Computed values

compound, space group, case, theory, volume [Å³ per atom], expt.
SnPb₂Mg₂S₅, "R3m, no. 160", uniaxial [0001] strain of -1.2%, HISS, 22.3, -
h-Al₂Ti, -, -, LDA, 15.1, volume 16.09 Å³/atom (diffraction)
D019 Ti3In, P63/mmc, -, PBEsol, 17.5, -
GaIn₄P₄Sb, "Imm2, no. 44", at 4.5 gigapascals, PBEsol, 24.3, -
niobium subcarbide (Nb₂C), "P-3m1, no. 164", +0.8% biaxial strain parallel to (10-10), MS-B86bl, 14.2, -
cadmium(II) telluride (CdTe), "P4₂/mnm, no. 136", -, LDA, 34.7, CdTe (F-43m): volume 34.01 Å³/atom (diffraction)
MoTiGe₂Si₂, "Amm2, no. 38", uniaxial [001] strain of -1%, PBEsol, 14.3, -
CdPd₇, "Fm-3m, no. 225", uniaxial [110] strain of -2.4%, MACE-MPA-0 (machine-learned potential), 15.9, -